Calculated properties

When orthorhombic nickel monogermanide (Pnma, orthorhombic) is calculated with PET-OMat-S (machine-learned potential), the volume is 13.6 Å³ per atom. Experiment gives NiGe (Pnma) a volume of 13.40 Å³/atom (diffraction).
We ran PBE on tetragonal HfZrGe2O8 (I-4, tetragonal) and found that its theoretical widest gap near the Fermi level is 3.912 eV and its theoretical gap between filled and empty levels is 3.912 eV.